When CaPbSnSe3 (space group P3m1) (temperature: 600, bands: hse06, carriers: electrons, doping: 19) is calculated with perturbation theory (r2SCAN), the ε_∞ (AMSET input) is 11.0.
When Ag₂MgGeTe₄ (space group I-4) (temperature: 300) is calculated with derived from AMSET without the carriers' screening of phonons (r2SCAN's bands fitted to HSE06's, with spin-orbit coupling), and from the phonons' Boltzmann equation (r2SCAN), the figure of merit zT at 900 K and optimal hole doping, with κ_l scaled from its 300 K value is 2.42.
We ran strained cells' stresses (r2SCAN) on AuInSiTe₄ (space group P222) and found that its longitudinal elastic stiffness given to AMSET is 55 GPa.
We ran r2SCAN on BaMo₃S₃ (space group P6₃/m) and found that its atomic volume is 21 Å^3/atom.
We ran rev-vdW-DF2 on ZrAgBi (space group P4/nmm) and found that its ρ_calc is 9.64 g/cm^3 and its DOS at the Fermi level is 0.629 per eV per atom.
When the (100) surface plane of Sc₃AlO (space group Pm-3m) is calculated with r2SCAN, the surface energy per unit area is 1.3 J m⁻².
We ran HSE06 on ZnGa₂GeN₄ (space group I-42m) and found that its computed electronic band gap is 3.0 eV. When ZnGa2GeN4 (alloy, P63mc) is measured, the band gap is 3.02 eV.
When YNb3O6 (space group P6322) is calculated with HSE06, the computed electronic band gap is 2.2 eV.
We ran r2SCAN on the (100) surface of chalcopyrite NaPN2 (space group I-42d) and found that its surface energy per unit area is 1.8 J m⁻².
When Na₅Mn₂AlF₁₂ (space group P-1) is calculated with r2SCAN+U (remark: without LO-TO splitting), the highest optical phonon frequency at Γ is 643 cm⁻¹.
We ran r2SCAN on delafossite AgScO₂ (space group R-3m) and found that its atomic volume is 14 Å^3/atom.
We ran r2SCAN on AlSi₂C₄P (space group I-42m) (temperature: 300, grain: 20) and found that its lattice thermal conductivity along the most conductive direction at 300 K (BTE, r2SCAN) is 299.12 W/(m K), its mean κ_lat at 300 K with no phonon–isotope scattering (r2SCAN phonon BTE) is 306.21 W/(m K), its fractional four-phonon contribution to the inverse lifetime of heat-carrying phonons at 300 K from Boltzmann transport theory at the r2SCAN level is 1.3 %, its Λ_50 at 300 K (phonon BTE, r2SCAN) is 414.1 nm, its κ_ph,a (300 K, r2SCAN BTE) is 299.12 W/(m K) and its lattice thermal cond. κ_latt ∥ b (T = 300 K, r2SCAN, Boltzmann eq.) is 299.12 W/(m K).
When U₂Cr₂C₃ (space group C2/m) (wavelength: 633, thickness: 10) is calculated with PBEsol, the average 400–700 nm optical absorption per particle volume for a small spherical nanoparticle in water is 11.3 μm² per μm³, the average 700–1350 nm optical absorption per particle volume for a small spherical nanoparticle in water is 3.9 μm² per μm³ and the ⟨ε_2^inter⟩ (λ = 800–2500 nm) is 52.8.
We ran r2SCAN+U on chromium difluoride (space group P4₂/mnm) and found that its computed lowest direct bandgap is 2.10 eV.
When chromium dioxide (space group Pbcn) is calculated with r2SCAN+U, the formation energy from the elements is -2.0 eV atom⁻¹. As measured, CrO2 (P42/mnm) has a formation enthalpy of -598 kJ/mol (298 K).
When the (120) surface plane of Hf₂O (space group Pnnm) is calculated with r2SCAN, the surface energy per unit area is 1.9 J m⁻².